rhombohedral Ti<sub>4</sub>VCN<sub>4</sub> (R3m, #160), -0.5% [0001] uniaxial strain
functional: PBE
atomic volume: 9.5 Å³ per atom

Sb4SeTe5 (R-3m)
functional: LDA
atomic volume: 30.4 Å³ per atom

AlB2-type hafnium diboride (P6/mmm, #191)
functional: PBEsol
atomic volume: 9.7 Å³ per atom
experiment: volume = 9.90 Å³/atom (diffraction)

orthorhombic tantalum(V) oxide (Ta<sub>2</sub>O<sub>5</sub>) (Cmmm, #65), -2% isotropic strain within the (100) plane
functional: PBE
atomic volume: 13.8 Å³ per atom
experiment: unstrained Ta2O5 (Pmmm): volume = 12.73 Å³/atom (diffraction)

rhombohedral In<sub>3</sub>Ga<sub>2</sub>AsSb<sub>4</sub> (R3m, #160), -1.6% isotropic strain within the (0001) plane
functional: vdW-DF-cx
atomic volume: 31.3 Å³ per atom

trigonal Zn<sub>6</sub>SSe<sub>4</sub>Te (P3m1, #156)
functional: Stillinger-Weber (force field)
atomic volume: 23.4 Å³ per atom

rhombohedral GeTi<sub>3</sub>O<sub>8</sub> (R3m, #160)
functional: GFN1-xTB (tight binding)
atomic volume: 21.0 Å³ per atom

rhombohedral Sc<sub>3</sub>InAlN<sub>5</sub> (R3m, #160), -1% [1-100] uniaxial strain
functional: PBE
atomic volume: 11.2 Å³ per atom

Zr2GeSiO8 (I-4), +1.6% uniaxial strain along [100]
functional: PET-OMat-S (machine-learned potential)
atomic volume: 10.5 Å³ per atom

rhombohedral AuInSbCl (R3m, #160), 1.5 GPa
functional: vdW-DF
atomic volume: 28.9 Å³ per atom

cristobalite-type BPO4 (I-4)
functional: AM05
atomic volume: 10.9 Å³ per atom
experiment: volume = 10.38 Å³/atom (diffraction)

SiC (P-6m2)
functional: r2SCAN+D4
atomic volume: 8.9 Å³ per atom
experiment: SiC (R3m): volume = 10.34 Å³/atom (diffraction)

trigonal Cs<sub>2</sub>PdC<sub>2</sub> (P-3m1, #164)
functional: r2SCAN+D3(BJ)-ATM
atomic volume: 29.0 Å³ per atom
experiment: volume = 29.02 Å³/atom (diffraction)

Li4SnO4 (P-1)
functional: MACE-MPA-0 (machine-learned potential)
atomic volume: 10.9 Å³ per atom

tetragonal Pb<sub>2</sub>TeS (P4/mmm, #123), 1 GPa
functional: PBEsol
atomic volume: 29.2 Å³ per atom

rutile germanium oxide, +1% isotropic strain within the (100) plane
functional: PBEsol
atomic volume: 9.5 Å³ per atom
experiment: unstrained GeO2 (P42/mnm): volume = 9.26 Å³/atom (diffraction)

orthorhombic Na<sub>2</sub>CuO<sub>2</sub> (Immm, #71)
functional: PBE
atomic volume: 13.6 Å³ per atom

orthorhombic Cs<sub>2</sub>SnGeBr<sub>3</sub>Cl<sub>3</sub> (Pmmm, #47)
functional: PBEsol
atomic volume: 33.0 Å³ per atom

monoclinic Fe<sub>3</sub>Co<sub>3</sub>PtNi<sub>5</sub> (Pm, #6), -2.4% [001] uniaxial strain
functional: PET-OMat-S (machine-learned potential)
atomic volume: 11.4 Å³ per atom

tetragonal Ba<sub>4</sub>HfSnNb<sub>2</sub>O<sub>12</sub> (P4/mmm, #123)
functional: MACE-MPA-0 (machine-learned potential)
atomic volume: 14.6 Å³ per atom

tetragonal PdAuAg<sub>6</sub> (P4/mmm, #123), -3% [001] uniaxial strain
functional: r2SCAN
atomic volume: 16.9 Å³ per atom

Hf3N4 (Fd-3m)
functional: SevenNet-l3i5+D3(BJ) (machine-learned potential)
atomic volume: 13.1 Å³ per atom
experiment: Hf3N4 (I-43d): volume = 10.75 Å³/atom (diffraction)

trigonal Ga<sub>2</sub>AlSb<sub>3</sub> (P3m1, #156)
functional: PW91
atomic volume: 29.9 Å³ per atom

rhombohedral CeY (R-3m, #166)
functional: PET-OMat-S (machine-learned potential)
atomic volume: 30.9 Å³ per atom